DFT results

* orthorhombic GaCuO2 (Pna21, no. 33), substitutional In impurity at the Ga site (InGa), x_In = 25%: r²SCAN calculated widest gap near the Fermi level 0.311 eV, calculated gap between filled and empty levels 0.311 eV; vs expt.: undoped GaCuO2 (Pna21): band gap 1.47 eV (powder, diffuse reflectance absorption edge)
* rhombohedral NbTi3Zr3N7 (R3m, no. 160): r²SCAN energy of formation -1.79 eV/atom
* purple plague (AuAl2) (Fm-3m), Re substituting for Au, 1 in 16: r²SCAN (remark: doubtful) substitution energy 2.15 eV
* orthorhombic Ga5Sb3Se3 (Pmm2, no. 25): r²SCAN (remark: doubtful) mean electron mass 0.19 m_e
* D024 Pd3Ti (P63/mmc, no. 194), substitutional Gd impurity at the Ti site (GdTi) (site 2 of 2), 1/12 substitution: SevenNet-0 (machine-learned potential) substitution energy -0.60 eV
* orthorhombic Na4RbCsAs2 (Pmm2, no. 25): r2SCAN+D3(BJ) calculated band gap 0.48 eV
* tetragonal Co5Fe(110) surface (P4/mmm, no. 123), 5.2 Å thick film: GGA-PBEsol surface energy 2.97 J/m2
* tetragonal V2LaSi2C (P4/mmm, no. 123), substitutional Pb impurity at the Si site (Pb(Si)), 1/8 substitution: LDA density of states within about 0.4 eV of the Fermi level 0.660 states/eV per atom
* hexagonal NaRb2P(10-10) surface (P63/mmc, no. 194), 13.7 Å thick film: r2SCAN+SOC (remark: doubtful: it includes the strain energy of another functional's geometry) surface energy 0.45 J/m2
* AgCl (R3m), (11-20) surface, 4.2 Å film: HSE12 ionization energy 7.07 eV; vs expt.: AgCl (Fm-3m): ionisation energy 6 eV (photoemission threshold)
* BiSbSeTe2 (Cm), sheet, 1 layer: HISS electron affinity 4.33 eV
* rhombohedral Pt3Hf2Mg2 (R3m, no. 160), substitutional Ag impurity at the Mg site (AgMg) (13-fold site), 1/8 substitution: r²SCAN (remark: doubtful) density of states within about 0.4 eV of the Fermi level 0.368 states/eV per atom
* tetragonal NiSe(001) surface (P42/mnm, no. 136), 10.7 Å thick film: r²SCAN density of states within about 0.2 eV of the Fermi level 0.781 states/eV per atom
* monoclinic PtGeSb (P21/c, no. 14): PET-MAD-S 1.6 (machine-learned potential) energy of formation -0.44 eV/atom
* cubic MnIrBa2O6 (Fm-3m, no. 225), neutral Ir monovacancy (VIr), simulation box of 40 atoms: r²SCAN largest spin moment on one atom 3.514 μB
* trigonal In3AuCo(11-20) surface (P3m1, no. 156), 4.5 Å thick film: r²SCAN density of states within about 0.2 eV of the Fermi level 0.748 states/eV per atom
* monoclinic ZnBa2O3 (C2/c, no. 15), substitutional Co impurity at the Zn site (CoZn), 1/4 substitution: HSE calculated widest gap near the Fermi level 3.572 eV, calculated gap between filled and empty levels 3.572 eV, net spin moment of the cell 3 μB, largest spin moment on one atom 2.531 μB
* orthorhombic Ag3PSe4 (Pmn21, no. 31): LDA (remark: doubtful: it includes the strain energy of another functional's geometry) energy of formation -0.02 eV/atom
* rhombohedral Ga2MgTe4 (R-3m, no. 166), substitutional I impurity at the Te site (ITe) (3-fold site), x_I = 25%: r2SCAN+D3(BJ) mean distance from the doped site to its 3 nearest neighbours 3.007 Å, change in volume per atom -3.089 %
* ZrTiSe2Te2 (Pm), sheet, 2 layers: r2SCAN+D3(BJ) work function 5.14 eV
* rhombohedral Cr3N2(0001) surface (R-3c, no. 167), 9.4 Å thick film: r²SCAN mean distance to the nearest neighbour 1.865 Å, distance between the film's outermost nuclei 8.962 Å, shortest distance between two atoms 1.801 Å
* tetragonal Al2RuSc3 (P4/mmm, no. 123), substitutional Fe impurity at the Ru site (FeRu), 1/4 substitution: optB86b-vdW (remark: doubtful: it includes the strain energy of another functional's geometry) substitution energy 0.99 eV
* monoclinic AlInAu3(100) surface (P21/m, no. 11), 10.8 Å thick film: r²SCAN (remark: doubtful: the cells may differ in a second way, such as a distortion that only some of them made, so their differences needn't come from the stated change) density of states within about 0.2 eV of the Fermi level 0.267 states/eV per atom
* L12 InPt3(311) surface, 7.2 Å thick film: r²SCAN work function 4.94 eV
* monoclinic SnGa2In2O8 (C2/m, no. 12): r²SCAN lattice constant a 11.66 Å, lattice constant b 3.164 Å, lattice constant c 10.20 Å
* hexagonal Nb2ZrHfN4 (P-6m2, no. 187), neutral Hf monovacancy (VHf), simulation box of 32 atoms: MGGAC density of states within about 0.4 eV of the Fermi level 0.299 states/eV per atom
* monoclinic Ag2Au3Ba3 (P21/m, no. 11), substitutional Pd impurity at the Ag site (PdAg), 1/8 substitution: rev-vdW-DF2 density of states within about 0.4 eV of the Fermi level 0.427 states/eV per atom
* tetragonal Ga6NiCe (P4/mmm, no. 123): HSE (remark: doubtful: a missing or small moment may come from starting with too little spin, or none) density of states within about 0.4 eV of the Fermi level 0.562 states/eV per atom
* cubic Cu5Sc (F-43m, no. 216): PET-MAD-S 1.6 (machine-learned potential) energy of formation -0.18 eV/atom
* CaZrIr2Al (I-4m2), (100) surface, 6.3 Å film: HSE (remark: doubtful) density of states within about 0.2 eV of the Fermi level 0.398 states/eV per atom
* hexagonal AlTi3Zr2 (P-62c, no. 190): LDA density of states within about 0.4 eV of the Fermi level 1.277 states/eV per atom
* monoclinic ZnPtSr2(100) surface (P21/m, no. 11), 11.5 Å thick film: HSE work function 3.03 eV